CaLi2 (Fd-3m): calculated and measured properties

### Lattice constant a
| source | value | notes |
|---|---|---|
| DFT (PBEsol) | 8.672 Å | calculated |
| r2SCAN meta-GGA | 8.807 Å | calculated |
| DFT-LDA | 8.499 Å | calculated |
| lab | 8.856 Å | diffraction |

### Volume
| source | value | notes |
|---|---|---|
| PET-OMat-S (machine-learned potential) | 27.69 Å³/atom | calculated |
| DFT (PBEsol) | 27.18 Å³/atom | calculated |
| HSE06 hybrid DFT | 28.62 Å³/atom | calculated |
| AM05 | 27.44 Å³/atom | calculated |
| PET-MAD-S 1.6 (machine-learned potential) | 28.53 Å³/atom | calculated |
| r2SCAN meta-GGA | 28.48 Å³/atom | calculated |
| vdW-DF-cx | 27.88 Å³/atom | calculated |
| MACE-MPA-0 (machine-learned potential) | 28.27 Å³/atom | calculated |
| DFT-LDA | 25.6 Å³/atom | calculated |
| r²SCAN+SOC | 28.46 Å³/atom | calculated |
| HSE12s | 28.9 Å³/atom | calculated |
| lab | 28.94 Å³/atom | diffraction |